## Sr4Cu2Al3 (space group C2/m)
PET-OMat-S (machine-learned potential) results
bulk modulus K: 27 GPa

## Zr4CoPt (space group P4/mcc), (101) surface, 8.3 Å film
r2SCAN results
surface energy γ: 1.83 J/m2

## Y6C2N (space group C2/m), (0 1 0) facet, 7.1 Å film
r2SCAN results
mean nearest-neighbor separation: 2.274 Å
height difference between the highest and lowest nuclei in the film: 5.470 Å
smallest interatomic separation: 2.211 Å

## PdAu4Al (space group Amm2), Cd_Pd defect, 1 in 6
PBEsol results
DOS near E_F (about ±0.4 eV): 0.342 states/eV per atom

## Sc5PtAu4 (space group P4/mmm), (1 1 0) facet, 4.7 Å film
HSE06 results
work function Φ: 3.71 eV

## MgO (space group Fm-3m)
r2SCAN results
average volume per atom: 9.2 A^3/atom
experiment: volume = 9.34 Å³/atom (diffraction)

## Ti3Sb (space group I4/mmm), Vac_Ti^0 defect (site 2 of 2), 36-atom cell
PBEsol+DMFT results
largest lasting magnetic moment of any d shell in the paramagnetic regime: 0.588 Bohr magnetons
max. d-shell μ_inst: 1.758 Bohr magnetons

## Sc6RuP2 (space group P31m), Hf substituting for Sc (11-fold site), 1 in 18
optB86b-vdW results
DOS near E_F (about ±0.4 eV): 0.964 states/eV per atom

## BiGaO3 (space group R-3), (11-20) facet, 5.2 Å film
r2SCAN results
surface energy γ: 0.46 J/m2

## MgRuNiGa (space group F-43m), (1 1 0) facet, 4.2 Å film
PBEsol results
DOS near E_F (about ±0.2 eV): 1.316 states/eV per atom

## MnFe4 (space group I4/mmm), (0 0 1) facet, 7.0 Å film
PBEsol results
DOS near E_F (about ±0.2 eV): 1.293 states/eV per atom
spin polarization near the Fermi level: -1.00 %
largest atomic spin magnetic moment: 2.894 Bohr magnetons

## NbRu2RhAl2 (space group P4mm), (1 1 0) facet, 4.3 Å film
r2SCAN results
surface energy γ: 2.27 J/m2

## YRh2PdGa4 (space group R-3m), (11-20) facet, 8.4 Å film
PBEsol results
surface energy γ: 1.44 J/m2

## Zr6Ga2Al (space group P-62m), (10-10) surface, 13.0 Å film
HSEsol results
DOS near E_F (about ±0.2 eV): 0.992 states/eV per atom

## Rh4Cu (space group R-3m)
PBEsol results
bulk modulus K: 265 GPa

## MnGaGe (space group P4/nmm), Al_Ga defect, 1 in 8
HSE06 results
remark: doubtful
substitution energy: -0.06 eV

## Cu2CdSiS2Se2 (space group Fmm2)
HSE06 results
computed largest energy gap near the Fermi level: 1.888 eV
computed gap between the highest occupied and lowest unoccupied levels: 1.888 eV

## AlIn3NPAs2 (space group Pmm2)
r2SCAN results
formation energy per atom: -0.30 eV/atom

## YAu8Al2 (space group C2/m), La_Y defect, 1 in 4
N12 results
DOS near E_F (about ±0.4 eV): 0.309 states/eV per atom

## Na2Li2PtO4 (space group Cm)
PBEsol results
remark: doubtful: the cell and its end members may not have kept one structure
enthalpy of mixing ΔH_mix from the I4/m end members Li4PtO4 and Na4PtO4: 46.18 meV/atom

## ordered Ga0.2Al0.8P0.2As0.8 (space group Imm2)
HLE17 results
average electron effective mass: 0.15 m_0

## InMnVF6 (space group P312), Va_F^0 defect, 27-atom cell
PBEsol results
computed gap between the highest occupied and lowest unoccupied levels: 0.000 eV

## Zr3MoV2Si3 (space group Amm2)
LDA results
remark: doubtful: it includes the strain energy of another functional's geometry
formation energy per atom: -0.66 eV/atom

## Ga2AlNAs2 (space group P3m1)
SCAN results
DOS near E_F (about ±0.4 eV): 0.077 states/eV per atom

## Mg5Zn (space group R32)
PBEsol results
formation energy per atom: 0.01 eV/atom

## Ba2BiI (space group R-3m), Ca_Ba defect, 1 in 14
r2SCAN results
cell parameter a: 5.110 Å
lattice parameter c: 24.89 Å
⟨d⟩ from the doped site to its 6 NNs: 3.595 Å
relative change in volume per atom: -1.233 %

## AgCuAl (space group P2_1/m), (0 1 0) facet, 6.6 Å film
optPBE-vdW results
computed band-gap energy: 0.00 eV

## ScSbSe3 (space group P2_1/m), nanosheet, 2 layers
HISS results
computed band-gap energy: 1.43 eV

## Co2PtNi8 (space group C2/m)
SevenNet-l3i5 (machine-learned potential) results
bulk modulus K: 228 GPa

## Cs2Cu2ZrTe4 (space group C222), Lu_Zr defect, 1 in 4
HSE06 results
computed largest energy gap near the Fermi level: 1.978 eV
computed gap between the highest occupied and lowest unoccupied levels: 0.000 eV

## BaSr3Ir2O9 (space group P-3m1)
r2SCAN results
formation energy per atom: -2.05 eV/atom

## ordered PbS0.25Se0.75 (space group Cmmm), I_Se defect (site 1 of 2), 1 in 12
r2SCAN results
⟨d⟩ from the doped site to its 6 NNs: 3.295 Å
relative change in volume per atom: 2.091 %